Computed values

| formula | symmetry | case | functional | remark | result | expt. |
|---|---|---|---|---|---|---|
| alpha-PbF₂ | - | In_Pb center, 1 out of 8 | PBE | doubtful: it includes the strain energy of another functional's geometry | ΔE_sub 1.31 eV | - |
| orthorhombic Ge₂NBr | Pmn2₁, orthorhombic | isolated sheet, 2-layer-thick film | rev-vdW-DF2 | - | average distance from each atom to its closest neighbor 2.177 Å; vertical height h between the lowest and highest atoms 18.66 Å; mean spacing of neighbouring layers 10.69 Å | - |
| monoclinic CaPbF₄ | P2₁/m, monoclinic | - | PBEsol+D3 | doubtful: it includes the strain energy of another functional's geometry | enthalpy of formation -3.28 eV atom⁻¹ | - |
| tetragonal ZnO | P4₂/mnm, tetragonal | - | PET-OMat-S+D3(BJ) (machine-learned potential) | - | volume 12.7 Å³ per atom | ZnO (P63mc): volume 11.90 Å³/atom (293 K, diffraction) |
| GaAs | - | Al_Ga center, 1 out of 16 | PBE | - | calculated largest energy gap near the Fermi level 0.472 eV; calculated occupied-unoccupied gap 0.472 eV | undoped GaAs (sphalerite, F-43m): band gap 1.43 eV (at Γ) |
| chalcopyrite CuInS2 | I-42d | - | PBE+D4 | doubtful: it includes the strain energy of another functional's geometry | enthalpy of formation -0.61 eV atom⁻¹ | formation enthalpy -221.7 kJ/mol |
| Ti2CN | P-3m1 | - | PBEsol | - | a-axis length 3.007 Å; unit-cell parameter c 14.72 Å | - |
| trigonal Cd₃SSe₂ | P-3m1, trigonal | - | LDA | doubtful | density of states within about 0.4 eV of the Fermi energy 0.173 states/eV per atom | - |
| hcp Ru | P63/mmc | (11-20) surface, 8.2 Å film | PBE | - | vacuum work function 4.41 eV | Ru (P63/mmc): work function 4.73 eV (contact potential difference) |
| triclinic Cd₂Sn₂GeO₈ | P-1, triclinic | Cr_Sn center, 1 out of 4 | PBEsol | doubtful: it relaxed to a cell whose proportions differ from the given one's by over 8% | ΔE_sub -0.59 eV | - |
| Cs3RbH4 | Pm-3m | - | PBEsol | - | electron effective mass 0.47 m_0 | - |
| monoclinic NbSnS₂Se₂ | P2/m, monoclinic | isolated sheet, 2-layer-thick film | PBE+D3(BJ) | - | vacuum work function 5.51 eV | - |
| oP10-FeB₄ | - | (010) facet, slab thickness = 5.3 Å | LDA | doubtful | γ_surf 4.30 J/m2 | - |
| Ti3NbN4 | I4/mmm | (100) surface, 6.4 Å film | PBE | - | γ_surf 1.23 J/m2 | - |
| RuCuAl4 | I422 | - | PBEsol | - | density of states within about 0.2 eV of the Fermi energy 0.495 states/eV per atom | - |
| monoclinic CoNiB₂ | C2/m, monoclinic | (100) facet, slab thickness = 3.6 Å | MACE-MPA-0 (machine-learned potential) | - | γ_surf 2.08 J/m2 | - |